We ran DFT-PBE on BaSrZr2O6 (space group Cmmm) and found that its calculated density is 5.685 g/cm3, its mean nearest-neighbour (NN) spacing is 2.238 Å, its lattice constant a is 8.322 Å, its cell length b is 8.376 Å, its c is 4.219 Å and its minimum pair distance r_min around Zr sites is 2.100 Å.
When trigonal NiMn2O3 (space group P-3m1) ([0001] axis strained uniaxially by -1.6%) is calculated with DFT-PBE, the density of states within about 0.2 eV of the Fermi energy is 1.019 states/eV per atom, the near-EF spin polarization is -28.85 % and the max. atomic spin moment ms is 4.016 μ_B.
When tetragonal Pt2Co3Si10 (space group I4/mmm) (using the Co3Ni2Si10 cell parameters) is calculated with DFT-r2SCAN, the mean nearest-neighbour (NN) spacing is 2.265 Å and the average nearest-neighbor distance at the 8-coordinate Pt site is 2.398 Å.
We ran DFT-PBEsol on tetragonal Sn2LaKO6 (space group P4/mmm) (+1% biaxial strain parallel to (001)) and found that its total energy per atom referenced to zero strain is 2.374 meV per atom and its ⟨σ∥⟩ (tension positive) is 3.038 GPa.
We ran SevenNet-0+D3(BJ) (machine-learned potential) on hexagonal GaInY2O6 (space group P-6m2) and found that its V/N is 13.5 Å³/atom.
We ran DFT-PBEsol on tetragonal Al4Ni15Ge (space group P4/mmm) (applied [110]–[001] shear of +2.25%) and found that its calculated bandgap energy is 0.00 eV.
When TiO2-II (space group Pbcn) (biaxially strained by +3% in the (010) plane, cell otherwise fixed) is calculated with mBJ (remark: doubtful), the electron band mass is 2.46 mₑ. Experimentally, unstrained TiO2 (anatase, I41/amd) has an electron mass of 1 m_e (approximate).
We ran PET-MAD-S 1.6 (machine-learned potential) on cubic NbP (space group Fm-3m) (remark: without LO-TO splitting) and found that its highest Γ-point phonon frequency is 279 1/cm. Measurements on NbP (I41md) find a highest zone-centre phonon of 391 cm⁻¹ (single crystal, Raman at room temperature).
When orthorhombic TiZrN2Br2 (space group Pmm2) is calculated with PBE+D3(BJ), the V/N is 19.8 Å³/atom.
We ran DFT-PBE on cubic IrCoMo6 (space group Pm-3) (biaxially strained by +1.5% in the (111) plane, cell otherwise fixed) and found that its mean nearest-neighbour (NN) spacing is 2.539 Å, its shortest Ir–neighbor distance in the first coordination shell is 2.792 Å and its distance from iridium to the furthest atom in its first coordination sphere is 2.808 Å.
When orthorhombic TiZrSrBaO6 (space group Pmmm) (-2.4% strain along the [010] axis, no transverse cell relaxation) is calculated with DFT-PBE, the mean nearest-neighbour (NN) spacing is 2.157 Å, the shortest Sr–neighbor distance in the first coordination shell is 2.816 Å and the distance from strontium to the furthest atom in its first coordination sphere is 2.887 Å.
When hexagonal Y3CH5 (space group P-62m) is calculated with DFT-r2SCAN, the V/N is 12.9 Å³/atom.
We ran DFT-HSE06 on hexagonal GaInZn4O7 (space group P63/mmc) and found that its calculated lowest direct bandgap is 2.628 eV.
When tetragonal Pd2BaP2 (space group I4/mmm) (C2/m symmetry prior to optimization) is calculated with DFT-r2SCAN, the V/N is 19.8 Å³/atom.
We ran HSEsol on hexagonal GaInAl2O6 (space group P-6m2) and found that its calculated lowest direct bandgap is 3.615 eV.
When tetragonal VTaSe5 (space group I4mm) (under 4 GPa pressure) is calculated with DFT-PBEsol, the V/N is 32.7 Å³/atom.